First-principles data

- cubic nickel [P4₁32, no. 213]: r2SCAN volume 10.8 Å³ per atom; vs measured: Ni (Fm-3m): volume = 10.94 Å³/atom (diffraction)
- monoclinic Hf₃MoTe₃O₂F₁₆ [C2, no. 5]: r2SCAN+D4 volume 16.6 Å³ per atom
- hexagonal Zr₁₂Pb₅C₈ [P6₃/mmc, no. 194]: PBEsol volume 16.8 Å³ per atom
- rhombohedral Zr₄C₃H₂ [R-3m, no. 166]: r2SCAN volume 11.8 Å³ per atom
- hexagonal HfAuIn [P-62m, no. 189]: r2SCAN volume 20.2 Å³ per atom
- tetragonal RaBe₂As₂ [I4/mmm, no. 139]: r2SCANh volume 20.6 Å³ per atom
- ThScAl [P4mm]: r2SCAN volume 24.1 Å³ per atom
- trigonal Ca₂₆ThC₂₇Se₉ [P3m1, no. 156]: B3LYP volume 19.5 Å³ per atom
- In16Ga3Sb25 [P3m1], no spin: r2SCAN+rVV10 volume 33.1 Å³ per atom
- NiAs-type TiSb [P63/mmc]: r2SCAN+rVV10 volume 21.8 Å³ per atom; vs measured: volume = 22.91 Å³/atom (diffraction)
- Cu2BeGeS4 [I-42m]: r2SCAN volume 17.1 Å³ per atom
- scheelite-type SrZnF₄: r2SCAN volume 14.4 Å³ per atom; vs measured: volume = 14.42 Å³/atom (diffraction)
- tetragonal TlBa₄Mo₅O₂₀ [I-4, no. 82], treated as non-magnetic: r2SCAN+U volume 16.3 Å³ per atom
- cubic Fe₃PtB [Pm-3m, no. 221]: r2SCAN volume 11.9 Å³ per atom
- orthorhombic Be₄BCl₃F₈ [Amm2, no. 38]: r2SCAN volume 16.8 Å³ per atom
- triclinic Mg₇PtMo₁₆O₅₆ [P1, no. 1]: HSE06 volume 16.5 Å³ per atom
- Ni21InB20 [Pm-3m]: r2SCAN volume 8.6 Å³ per atom; vs measured: volume = 8.79 Å³/atom (293 K, diffraction)
- trigonal Nb₆Si₂O₁₁ [P-3m1, no. 164]: r2SCAN volume 11.4 Å³ per atom
- wurtzite cadmium(II) selenide: r2SCAN+rVV10 volume 28.4 Å³ per atom; vs measured: volume = 28.05 Å³/atom (diffraction)
- orthorhombic CsRh₄GeSiAs [Pmmm, no. 47]: PBEsol volume 20.0 Å³ per atom
- Ta20N19 [R-3m]: r2SCAN volume 11.0 Å³ per atom
- tetragonal BaB₂S [P4/mmm, no. 123]: r2SCAN+rVV10 volume 18.7 Å³ per atom
- Ru2Ta3O10 [P42/mnm]: r2SCAN volume 11.3 Å³ per atom
- rhombohedral Li₄Ca₂Si₂S₃ [R-3m, no. 166]: r2SCAN volume 18.9 Å³ per atom
- Sr3Pd2 [P63/mmc]: r2SCAN volume 32.0 Å³ per atom
- monoclinic CsAuTeSe₂ [C2/m, no. 12]: r2SCAN+rVV10 volume 33.3 Å³ per atom
- rhombohedral ZrNS [R-3m, no. 166]: r2SCAN volume 15.9 Å³ per atom
- BaZrBi [I4/mmm]: r2SCAN+rVV10 volume 33.6 Å³ per atom
- triclinic Cs₂PtTe₂S [P-1, no. 2]: r2SCAN+rVV10 volume 36.1 Å³ per atom
- monoclinic Ti₈IrPt₇Ge₈ [Pm, no. 6]: r2SCAN volume 15.5 Å³ per atom
- tetragonal Ta₈Ni₃₃Te₈ [P4mm, no. 99]: r2SCAN volume 14.7 Å³ per atom
- tetragonal Zr₂Te [P4/nmm, no. 129]: r2SCAN+rVV10 volume 24.5 Å³ per atom